First-principles data

Sn₃N₄ [P31c, #159]
functional: PBEsol
mean atomic volume: 16.9 A^3/atom

zinc-blende AlP [F4̄3m, #216], biaxially strained by -1.6% in the (001) plane
functional: PBEsol+D3(BJ)
frequency of the lowest Γ-point optical mode (negative values denote imaginary frequencies): 452.0 cm^-1

Ta4OsFe2Ir [R-3m], -2.4% uniaxial strain along [0001]
functional: r²SCAN
mean atomic volume: 15.3 A^3/atom

PbTi₂SnO₆ [P4mm, #99]
functional: PBEsol
frequency of the lowest Γ-point optical mode (negative values denote imaginary frequencies): 76.15 cm^-1
mean high-frequency relative permittivity: 6.926
polarization-averaged long-wavelength refractive index: 2.632
optical anisotropy Δn (ne − no): -0.068

WO3 [P4/nmm], -1% biaxial strain in the (100) plane
functional: r²SCAN
computed direct band gap: 0.945 eV
lab value: unstrained WO3 (P21/c): smallest direct gap 3.5 eV (direct optical gap, photoelectrochemical)

YScTa2O8 [P2]
functional: SevenNet-l3i5+D3(BJ) (machine-learned potential)
heat of formation: -3.25 eV per atom

ordered Sn₀.₂₅Si₀.₂₅Ge₀.₅ [Pmm2, #25], external pressure of 4 GPa
functional: PBE
computed band-gap energy: 0.00 eV

Ta₅CrC₃Si₃ [Cm, #8]
functional: PBEsol
mean atomic volume: 13.1 A^3/atom

In2SbBi [P21/m], +2.4% biaxial strain in the (001) plane, other dimensions held
functional: PBEsol
computed band-gap energy: 0.00 eV

Cd2ZnTe3 [I-4m2], -3% biaxial strain in the (001) plane
functional: PBE
unit cell dimension a: 4.420 angstrom
cell parameter along the c axis: 20.10 angstrom
crystallographic density Dx: 5.690 g/cm3
average nearest-neighbour interatomic distance: 2.749 angstrom
shortest bond length from Zn to its first coordination sphere: 2.676 angstrom
longest Zn–neighbour distance in the first coordination sphere: 2.676 angstrom

Co3InPbS2 [R-3m], -3% biaxial strain in the (0001) plane
functional: PET-OMat-S (machine-learned potential)
mean atomic volume: 15.8 A^3/atom

TaVN2 [Imm2], -1.5% uniaxial strain along [010]
functional: PBE
longest V–neighbour distance in the first coordination sphere: 2.208 angstrom
mean strain normal to the load axis: 0.262 %

Hf₂CSi [Pmmn, #59]
functional: PBE
mean density of states in a window of roughly ±0.2 eV centred on EF: 0.267 states/eV per atom

MnCo₃ [P4/mmm, #123]
functional: r2SCAN+rVV10
computed band-gap energy: 0.00 eV

2H-InSe [P6₃/mmc, #194], external pressure of 2 GPa
functional: LDA
computed direct band gap: 0.285 eV
lab value: InSe (P63/mmc) at ambient pressure: band gap 1.34 eV (single crystal, 17 K, optical absorption edge)

zinc-blende CdTe
functional: GW (G₀W₀@PBE)
computed band-gap energy: 1.44 eV
lab value: band gap 1.47 eV (300 K)